1. Mg3Hf2ZrIr3In3 (Imm2): MACE-MPA-0+D3(BJ) (machine-learned potential) volume 17.5 Å³ per atom
2. Ir6Al2B (Fm-3m): PBEsol volume 13.4 Å³ per atom
3. SrNiCuZn (R3m): SCAN volume 19.6 Å³ per atom
4. YAgTe2 (P-421m): PET-MAD-S 1.6 (machine-learned potential) volume 29.8 Å³ per atom
5. BaSrGa2Ge2 (P4mm): HSE06 volume 27.7 Å³ per atom
6. CaMg2PdPt (Cmcm): HSE06 volume 20.8 Å³ per atom
7. FeRhAl2 (P4/mmm): HSE06 volume 12.3 Å³ per atom
8. 1T-titanium ditelluride (P-3m1): optB86b-vdW volume 26.4 Å³ per atom; vs expt.: volume = 26.76 Å³/atom (diffraction)
9. LaYAuPd (F-43m): PBEsol volume 23.3 Å³ per atom
10. AgCuF6 (R-3): HISS volume 12.7 Å³ per atom
11. MgCdZn2S4 (I-42m): r²SCAN+D3(BJ)-ATM volume 21.4 Å³ per atom
12. Na2CuSbS4 (I-42m): r²SCAN+SOC volume 24.3 Å³ per atom
13. Nb2PtNi (P4/mmm): r2SCAN volume 15.2 Å³ per atom
14. Ga5PSb4 (Cm): r2SCAN volume 26.9 Å³ per atom
15. L12 Fe3Pt (Pm-3m): EAM (force field) volume 11.9 Å³ per atom; vs expt.: volume = 14.49 Å³/atom (diffraction)
16. InGa4PAs4 (R3m), +0.75% biaxial strain in the (0001) plane: HSE06 volume 23.8 Å³ per atom
17. In4As2PSb (I-4), (001) biaxial strain, ε = +2%: PBEsol+D3 volume 28.6 Å³ per atom
18. ZrPd3Au2 (Cmmm), (001) biaxial strain, ε = +2%: EAM (force field) volume 17.2 Å³ per atom
19. rock-salt thallium bromide (Fm-3m): PET-OMAD-S (machine-learned potential) volume 35.2 Å³ per atom; vs expt.: TlBr (Pm-3m): volume = 31.52 Å³/atom (diffraction)
20. Sr3CaO8 (P2): r2SCAN volume 14.3 Å³ per atom
21. CaMgZnAl (F-43m), at 1.5 GPa: LAK volume 20.8 Å³ per atom
22. InGa2AlP4 (I-42m): rVV10 volume 22.4 Å³ per atom
23. bismuth tellurobromide (P21/m): r²SCAN+D3(BJ) volume 36.1 Å³ per atom
24. Cd4HgS5 (R3m), P = 8 GPa: PET-OMat-S (machine-learned potential) volume 23.4 Å³ per atom